Ti4CdSiC2 (P-6m2)
functional: PBEsol
volume: 14 Å^3/atom

tetragonal BaO6SrTaY (#82)
functional: HSE06
remark: doubtful
electron effective mass: 0.78 m_e

chalcopyrite magnesium germanium arsenide, P = 0.5 GPa
functional: PBEsol+SOC
calculated lowest direct band-gap energy E_dir: 0.688 eV

PbReF6 (R-3)
functional: PBEsol
largest local magnetic moment (spin contribution): 2.338 μB

hexagonal AuScSn (#187)
functional: PET-MAD-S 1.6 (machine-learned potential)
Debye temperature (elastic): 219.3 K

orthorhombic CGe5Si4 (#44), (001)-plane biaxial strain: +1%, cell clamped out of plane
functional: r2SCAN
electronic DOS in a window of about ±0.2 eV centered on the Fermi energy: 0.056 states/eV per atom
strain energy per atom: 2.488 meV atom⁻¹
mean in-plane stress σ_∥ (positive = tensile): 2.143 GPa

Na2LiCa6N3S3 (C2/m)
functional: PBEsol
electron effective mass: 0.43 m_e

trigonal IrKSe2 (#164), constrained to the KIrS2 lattice
functional: Hartree-Fock+SOC
calculated band gap: 8.3 eV

tetragonal Br4Xe (#87), P = 4 GPa
functional: rVV10
elastic stiffness c33: 57.03 GPa
elastic stiffness c44: 10.21 GPa
Poisson's ratio (Hill): 0.304

tetragonal FeLuNO (#123)
functional: rSCAN
remark: doubtful: it includes the strain energy of another functional's geometry
ΔH_f: -1.7 eV/atom

orthorhombic CNbV2 (#63)
functional: PBEsol
n at 589 nm: 3.901
n at 193 nm: 1.670
k (193 nm): 2.446

C4H8I4Sn (P-421c), +1.5% biaxial strain in the (110) plane
functional: optPBE-vdW
volume: 20 Å^3/atom
expt.: unstrained C4H8I4Sn (P-421c): volume 19.25 Å³/atom (298 K, diffraction)